Task: estimate the r2SCAN meta-GGA result for Hf<sub>2</sub>WAl<sub>3</sub> in R-3m, rhombohedral.
Answer: a 5.258 angstrom, c-axis length 13.10 angstrom, density ρ 9.875 g/cm^3, mean distance to the closest neighbouring atom 2.783 angstrom and avg. distance from Al to its 6 NNs 2.639 angstrom

Task: estimate the r2SCAN meta-GGA result for Ti<sub>2</sub>PtNi<sub>2</sub> in P4/mbm, tetragonal.
Answer: a 6.763 angstrom, c-axis length 2.926 angstrom, density ρ 10.13 g/cm^3, mean distance to the closest neighbouring atom 2.454 angstrom and shortest nearest-neighbor distance 2.396 angstrom

Task: estimate the r2SCAN meta-GGA result for Pb substituting for Ir in Ba2LuIrO6 in Fm-3m (1 in 4).
Answer: a 8.367 angstrom, mean dopant–neighbour distance over the 6 closest atoms 2.112 angstrom and volume change per atom 3.022 %

Q: What does r2SCAN meta-GGA give for the point defect In<sub>As</sub> in Cu<sub>3</sub>AsS<sub>4</sub> in P-43m, cubic (on 1 of 4 sublattice sites)?
A: The a is 5.280 angstrom, the mean dopant–neighbour distance over the 4 closest atoms is 2.471 angstrom and the volume change per atom is 1.155 %.

Task: estimate the r2SCAN meta-GGA result for the point defect Sn<sub>Al</sub> (12-fold site) in IrCuAl<sub>2</sub> in Cmme, orthorhombic (on 1 of 24 sublattice sites).
Answer: a 5.111 angstrom, b-axis length 8.069 angstrom, c-axis length 5.226 angstrom, mean dopant–neighbour distance over the 12 closest atoms 2.763 angstrom and volume change per atom 1.375 %

Task: estimate the r2SCAN meta-GGA result for the point defect P<sub>S</sub> (site 1 of 2) in Pb<sub>7</sub>S<sub>3</sub>Se<sub>4</sub> in C2/m, monoclinic (on 1 of 9 sublattice sites).
Answer: a 7.440 angstrom, b-axis length 4.267 angstrom, c-axis length 24.88 angstrom, mean dopant–neighbour distance over the 6 closest atoms 2.916 angstrom and volume change per atom -0.565 %

Q: What does r2SCAN meta-GGA give for FrAg<sub>3</sub>S<sub>2</sub> in P-3m1, trigonal?
A: The a is 5.929 angstrom and the c-axis length is 6.399 angstrom.

Q: What does r2SCAN meta-GGA give for Mn substituting for Si in Ni3Si in Pm-3m (1 in 8)?
A: The a is 3.476 angstrom, the mean dopant–neighbour distance over the 12 closest atoms is 2.497 angstrom and the volume change per atom is 1.034 %.

Q: What does r2SCAN meta-GGA give for TiPt<sub>2</sub>CuAl<sub>2</sub> in P2/m, monoclinic?
A: The a is 4.664 angstrom, the b-axis length is 7.946 angstrom and the c-axis length is 5.286 angstrom.

As measured, CeRh2B2C (I4/mmm) has a = 3.843, c = 10.176 Å.
Task: estimate the r2SCAN meta-GGA result for CeRh2B2C in I4/mmm.
Answer: a 3.837 angstrom, c-axis length 10.17 angstrom, density ρ 8.418 g/cm^3, mean distance to the closest neighbouring atom 1.932 angstrom and shortest nearest-neighbor distance 1.505 angstrom

Q: What does r2SCAN meta-GGA give for the point defect Bi<sub>Pb</sub> (site 2 of 3) in Pb<sub>6</sub>STe<sub>5</sub> in P-3m1, trigonal (on 1 of 24 sublattice sites)?
A: The a is 4.556 angstrom, the c-axis length is 22.28 angstrom, the mean dopant–neighbour distance over the 6 closest atoms is 3.180 angstrom and the volume change per atom is 0.003 %.

When Li3SbO4 (P2/c) is measured, a = 5.158, b = 6.092, c = 5.14 Å (powder, X-ray Rietveld refinement, on the paper's own axes).
Q: What does HSE06 hybrid DFT give for Li3SbO4 in P2/c?
A: The a is 5.117 angstrom, the b-axis length is 6.079 angstrom, the c-axis length is 5.109 angstrom, the density ρ is 4.551 g/cm^3, the mean distance to the closest neighbouring atom is 1.994 angstrom and the lattice angle β of the conventional cell is 108.5 degrees.

Q: What does r2SCAN meta-GGA give for VCo<sub>5</sub>Cu<sub>2</sub> in I4/mmm, tetragonal (remark: doubtful)?
A: The a is 3.532 angstrom, the c-axis length is 14.45 angstrom, the density ρ is 8.709 g/cm^3, the mean distance to the closest neighbouring atom is 2.497 angstrom and the avg. distance from V to its 12 NNs is 2.504 angstrom.

Q: What does r2SCAN meta-GGA give for HfTa<sub>4</sub>Nb<sub>5</sub> in P4/mmm, tetragonal?
A: The a is 3.322 angstrom, the c-axis length is 16.72 angstrom, the density ρ is 12.30 g/cm^3, the mean distance to the closest neighbouring atom is 2.857 angstrom and the shortest nearest-neighbor distance is 2.818 angstrom.

Task: estimate the r2SCAN meta-GGA result for Sb substituting for Te in Pb3S2Te in P-1 (1 in 4).
Answer: a 4.339 angstrom, b-axis length 7.474 angstrom, c-axis length 11.53 angstrom, mean dopant–neighbour distance over the 6 closest atoms 3.116 angstrom and volume change per atom -0.819 %

Task: estimate the r2SCAN meta-GGA result for NbIrB3 in Cmcm.
Answer: a 3.314 angstrom, b-axis length 18.31 angstrom, c-axis length 3.168 angstrom, density ρ 10.97 g/cm^3, mean distance to the closest neighbouring atom 2.024 angstrom and shortest nearest-neighbor distance 1.812 angstrom

Task: estimate the DFT (PBEsol) result for TbIr2B2 in Fddd.
Answer: a 5.818 angstrom, b-axis length 9.225 angstrom, c-axis length 10.72 angstrom, density ρ 13.05 g/cm^3, mean distance to the closest neighbouring atom 2.235 angstrom and shortest nearest-neighbor distance 2.058 angstrom

Task: estimate the r2SCAN meta-GGA result for Mn substituting for Ti in TiIrSi in P31m (1 in 9).
Answer: a 6.279 angstrom, c-axis length 3.791 angstrom, mean dopant–neighbour distance over the 15 closest atoms 2.922 angstrom and volume change per atom -0.245 %

Task: estimate the DFT (PBEsol) result for P substituting for Se in Na3NbS2Se2 in Fmm2 (1 in 8).
Answer: a 9.481 angstrom, b-axis length 10.83 angstrom, c-axis length 7.333 angstrom, ⟨d<sub>NN</sub>⟩ at the dopant site 2.346 angstrom and volume change per atom -0.925 %

Q: What does r2SCAN meta-GGA give for the point defect Ag<sub>In</sub> in ScPtIn<sub>2</sub> in Cmcm, orthorhombic (on 1 of 16 sublattice sites)?
A: The a is 3.735 angstrom, the b-axis length is 10.37 angstrom, the c-axis length is 8.455 angstrom, the mean dopant–neighbour distance over the 12 closest atoms is 3.096 angstrom and the volume change per atom is -0.803 %.

Task: estimate the r2SCAN meta-GGA result for the point defect P<sub>O</sub> in Lu<sub>5</sub>Sn<sub>3</sub>O in Fmmm, orthorhombic (on 1 of 4 sublattice sites).
Answer: a 11.30 angstrom, b-axis length 11.29 angstrom, c-axis length 13.78 angstrom, mean dopant–neighbour distance over the 4 closest atoms 2.479 angstrom and volume change per atom 2.428 %

Measurements on CaAuBi (F-43m) find a = 6.851 Å (diffraction).
Task: estimate the r2SCAN meta-GGA result for CaAuBi in F-43m, cubic.
Answer: a 6.908 angstrom, density ρ 8.988 g/cm^3, mean distance to the closest neighbouring atom 2.991 angstrom and shortest nearest-neighbor distance 2.991 angstrom

Task: estimate the r2SCAN meta-GGA result for Sc<sub>6</sub>PtTe<sub>2</sub> in P-62m, hexagonal.
Answer: a 7.792 angstrom, c-axis length 3.804 angstrom, density ρ 5.978 g/cm^3, mean distance to the closest neighbouring atom 2.883 angstrom and shortest nearest-neighbor distance 2.696 angstrom

Task: estimate the r2SCAN meta-GGA result for Au5Ag4Zn4 in P-1.
Answer: a 4.156 angstrom, b-axis length 7.453 angstrom and c-axis length 7.453 angstrom

Task: estimate the r2SCAN meta-GGA result for a nanosheet of LaTlI.
Answer: a 4.738 angstrom and thickness between the outermost atoms 8.298 angstrom

Q: What does r2SCAN meta-GGA give for Ta<sub>4</sub>Nb<sub>3</sub>W in P4/mmm, tetragonal?
A: The a is 3.279 angstrom and the c-axis length is 13.19 angstrom.

Q: What does r2SCAN meta-GGA give for the point defect Au<sub>Mg</sub> in MgLa<sub>2</sub>SiO<sub>6</sub> in I4/m, tetragonal (on 1 of 4 sublattice sites)?
A: The a is 5.383 angstrom, the c-axis length is 7.876 angstrom, the mean dopant–neighbour distance over the 6 closest atoms is 2.213 angstrom and the volume change per atom is 3.536 %.

Task: estimate the r2SCAN+D3(BJ) result for the point defect Te<sub>Se</sub> (site 5 of 5) in Zr<sub>2</sub>Pt<sub>3</sub>S<sub>5</sub>Se<sub>5</sub> in P3m1, trigonal (on 1 of 15 sublattice sites).
Answer: a 3.675 angstrom, c-axis length 28.03 angstrom, mean dopant–neighbour distance over the 3 closest atoms 2.883 angstrom and volume change per atom 0.726 %

Task: estimate the r2SCAN+D3(BJ) result for La<sub>2</sub>Te<sub>5</sub> in P2<sub>1</sub>/m, monoclinic.
Answer: a 4.459 angstrom, b-axis length 4.454 angstrom and c-axis length 22.70 angstrom

Task: estimate the r2SCAN meta-GGA result for the point defect N<sub>O</sub> in RaSrNiWO<sub>6</sub> in F-43m, cubic (on 1 of 24 sublattice sites) (remark: not the ground state).
Answer: a 8.040 angstrom, mean dopant–neighbour distance over the 2 closest atoms 1.896 angstrom and volume change per atom -0.312 %

Q: What does DFT (PBEsol) give for PbGe<sub>8</sub>C in Cm, monoclinic (remark: doubtful: the cell's symmetry or starting geometry may have kept it from a lower structure)?
A: The a is 6.834 angstrom and the b-axis length is 3.949 angstrom.

Q: What does r2SCAN meta-GGA give for the point defect K<sub>Ba</sub> (9-fold site) in Ba<sub>3</sub>MnSb<sub>2</sub>O<sub>6</sub> in P-3, trigonal (on 1 of 9 sublattice sites)?
A: The a is 5.876 angstrom, the c-axis length is 7.005 angstrom, the mean dopant–neighbour distance over the 9 closest atoms is 2.963 angstrom and the volume change per atom is 0.229 %.